Simulation summary

crystal; space group; case; theory; result; experimental value
C18H10I2O2S2; #14; -; M05-2X; calculated band gap Eg 4.3 eV; -
MgNiSn2O6; R3; no spin; DFT-PBEsol; total energy relative to the FM-initialised calculation 805.8 meV per Ni atom; -
monoclinic AgCNS; -; +3% uniaxial strain along [100]; r2SCAN+rVV10; calculated band gap Eg 2.7 eV; AgCNS (C2/c): band gap = 3.4 eV (powder, nanostructure, diffuse reflectance)
LiBSe2; I-42d; -; DFT-PBEsol; "mass per unit volume 4.181 g/cm³; mean distance to the closest neighbouring atom 2.184 Å; lattice parameter a 5.683 Å; lattice constant c 8.642 Å"; -